| formula | space group | system | method | remark | result | observed |
|---|---|---|---|---|---|---|
| Be5CdSe6 | P3m1 | - | GGA-PBEsol | - | B0 72 GPa | - |
| CuRhLa2Sb4 | P-4m2 | - | GGA-PBEsol | - | formation energy from the elements -0.78 eV atom⁻¹ | - |
| MgW | Cmmm | - | GGA-PBEsol | - | volume 16.6 A^3/atom | MgW (P2/c): volume = 32.58 Å³/atom (diffraction) |
| Al2NP | P3m1 | +1.2% biaxial strain in the (10-10) plane | SCAN | - | volume 15.1 A^3/atom | - |
| Ag6YSc | R-3m | - | SevenNet-l3i5 (machine-learned potential) | - | elastic constant C11 111.8 GPa; elastic constant C12 62.16 GPa; elastic constant C13 56.29 GPa; elastic constant C33 76.20 GPa; elastic constant C44 7.03 GPa | - |
| MgCdBaTeO6 | F-43m | - | GGA-PBEsol | without LO-TO splitting | highest Γ-point phonon frequency 776 cm^-1 | - |
| Mg2SiGeO6 | Cm | - | HSE03 | - | theoretical minimum direct band gap 5.357 eV | - |
| BiLi | P4/mmm | +2.4% uniaxial strain along [100], other dimensions held | GGA-PBEsol | - | nearest-neighbor distance averaged over all atoms 3.158 Å; minimum distance from Li to its nearest neighbors 3.158 Å; longest center-to-vertex distance in the Li coordination polyhedron 3.410 Å | - |
| scandium orthotantalate | I4_1md | - | r²SCAN | doubtful: it includes the strain energy of another functional's geometry | formation energy from the elements -3.48 eV atom⁻¹ | - |
| AlFeLa2O6 | P4/mmm | - | GGA-PBE | doubtful | lattice constant a 5.413 Å | - |
| zinc-blende GeC | F-43m | - | GLLB-SC | - | theoretical bandgap 2.66 eV | - |
| SnTiSr2O6 | P4/mmm | at 16 GPa | LDA | - | relative change in volume ΔV/V0 -7.057 % | - |
| SnO2 | P63mc | +1.5% biaxial strain in the (0001) plane | PBE+D3(BJ) | - | strain perpendicular to the (0001) plane -2.231 % | - |
| Al5Ni3CoRu | Amm2 | - | GGA-PBEsol | - | theoretical bandgap 0.00 eV | - |
| MoTaN2 | P-6m2 | at 6 GPa | r²SCAN+rVV10 | - | density of states within about 0.2 eV of the Fermi energy 0.379 states/eV per atom | - |
| aluminium nitride | - | 2D form | GGA-PBEsol | - | nearest-neighbor distance averaged over all atoms 1.798 Å; thickness between the outermost atoms 0.000 Å; lattice constant a 3.115 Å; average Al-site bond length (3 nearest neighbors) 1.798 Å | - |